{"compound": "Cu2MgO3", "space_group": "#59", "method": "r2SCAN+rVV10", "volume per atom [A^3/atom]": 9.8, "measured": "volume = 9.94 Å³/atom (diffraction)"}
{"compound": "(0 1 1) LaMo5O8 surface", "space_group": "#14", "method": "r²SCAN", "remark": "on (011), nearest to La and O", "dissociation barrier of adsorbed H2 (r2SCAN) [eV]": 0.12, "ETS(H2 dissociation, r²SCAN) [eV]": -0.05}